According to r²SCAN-L, AlB3P2Bi2 (Cmm2) has an E_form of 0.36 eV/atom.
According to DFT (LDA), MgCdAt4 (I41/a) has a MgAt2–CdAt2 mixing energy (P42/nmc endmembers as reference) of -2.060 meV/atom.
At the r²SCAN+D3(BJ) level, TeSbI (P3m1) shows a cell volume per atom of 36.5 Å^3/atom. Measurements on TeSbI (C2/m) find a volume of 34.63 Å³/atom (diffraction).
At the DFT-PBEsol level, ZnHfO3 (R3c) shows an average ε_∞ of 4.831, an orientationally averaged refractive index in the long-wavelength limit of 2.198 and a n_e − n_o of -0.032.
At the DFT-HSE06 level, La4Sc2O9 (Cm) shows a calculated energy band gap of 4.64 eV.
At the DFT-PBEsol level, YLiO2 (P63/mmc) shows a cell volume per atom of 14.8 Å^3/atom. Experiment gives YLiO2 (P21/c) a volume of 12.87 Å³/atom (diffraction).
At the PBEsol+SOC level, Cu2Sb-type MnAlGe (P4/nmm) (-2% biaxial strain in the (110) plane) shows a net spin moment of 0.66 μB per atom. In experiments on unstrained MnAlGe (Cu2Sb type, P4/nmm), the saturation moment per atom is 0.567 μB (spontaneous moment).
At the DFT-HSE06 level, Be2ZnHgS4 (P-42m) (+1% biaxial strain in the (001) plane) shows a calculated energy band gap of 2.98 eV.
At the DFT-HSE06 level, SrHOBr (P63mc) shows a calculated energy band gap of 5.78 eV.
At the DFT-HSE06 level, Lu2S3 (lutetium sesquisulfide) (Fddd) shows a calculated smallest direct gap of 2.521 eV.
According to MACE-MPA-0 (machine-learned potential), AlNb5 (Cmmm) (at 7.5 GPa) (remark: without LO-TO splitting) has a maximum zone-center phonon frequency (no LO-TO splitting) of 310 cm-1.
According to DFT-HSE06, wolframite-type ScNbO4 (P2/c) has a calculated energy band gap of 5.14 eV. As measured, it has a band gap of 4.8 eV (monoclinic wolframite-type, powder, UV-vis diffuse reflectance).
According to optPBE-vdW, Si6C4SnGe (Cm) has an average DOS within approximately ±0.4 eV of the Fermi level of 0.105 states/eV per atom and a Si3C2Sn–Si3C2Ge mixing energy (P3m1 endmembers as reference) of 2.678 meV/atom.
At the DFT-PBEsol level, TiCrRu5Ir (Amm2) shows an average DOS within approximately ±0.2 eV of the Fermi level of 1.024 states/eV per atom.
According to DFT-r2SCAN, In3Al2P2As3 (R3m) has an E_form of -0.47 eV/atom.
According to DFT-PBEsol, AgSn2 (Fm-3m) has a cell volume per atom of 24.8 Å^3/atom.
According to DFT-HSE06, HfTi2N2 (Immm) (at 2.5 GPa) has an average DOS within approximately ±0.2 eV of the Fermi level of 0.276 states/eV per atom.
According to DFT-r2SCAN, Sr4SiGeO8 (F222) (+2.25% shear strain between [100] and [001]) has a min. optical phonon freq. at Γ (imag. as negative) of 68.58 cm-1.
According to DFT-r2SCAN, Ba2Mg2TeSe3 (Pm) has an average nearest-neighbor distance around Te (CN = 3) of 2.982 Å and an average nearest-neighbor distance around Se (CN = 3) of 2.868 Å.
According to DFT-r2SCAN, Ti2NiPt (P4mm) has an E_form of -0.56 eV/atom.
At the optB88-vdW level, SrMoF6 (I4/m) (+2% uniaxial strain along [110]) shows an average DOS within approximately ±0.2 eV of the Fermi level of 0.891 states/eV per atom, a spin polarisation of the electronic states near the Fermi level of 100 % and a highest spin magnetic moment among all atomic sites of 1.710 μB.
According to vdW-DF-cx, AgCuSc2Se4 (I-42m) has a cell volume per atom of 25.3 Å^3/atom.
According to MACE-MPA-0 (machine-learned potential), Ti2V3Cr (R-3m) (remark: doubtful: it relaxed to a cell whose proportions differ from the given one's by over 8%) has a cell volume per atom of 14.7 Å^3/atom.
At the DFT-PBEsol level, HfNiPtPd (Pmmm) (remark: without LO-TO splitting) shows a maximum zone-center phonon frequency (no LO-TO splitting) of 210 cm-1.
At the DFT-r2SCAN level, Ru4Al3In9 (P1) shows a first-shell In bond distance (max.) of 3.306 Å.
At the M06 level, BaSrTe2 (P4/mmm) (-2% uniaxial strain along [001]) shows a calculated energy band gap of 2.95 eV.
According to DFT-PBEsol, ErTeF (P4/nmm) has a net spin moment of 0.89 μB per atom.
According to DFT-HSE06, Ba5Sb2OTe (P4/mmm) has a min. optical phonon freq. at Γ (imag. as negative) of -38.67 cm-1.
According to r²SCAN+rVV10, Zr5Co (P4/mmm) has a cell volume per atom of 20.5 Å^3/atom.
According to GFN1-xTB (tight binding), InGa3N4 (P-4m2) (+2.25% uniaxial strain along [100]) has an E_strained − E_unstrained of 2.694 meV/atom and an axial stress under uniaxial loading (tensile positive) of 2.731 GPa.
At the PET-OMAD-S (machine-learned potential) level, SrZnSn (P63/mmc) shows a bulk elastic modulus of 41 GPa.
At the DFT-PBEsol level, Au6As2O6SeS (R3) shows a cell volume per atom of 18.7 Å^3/atom.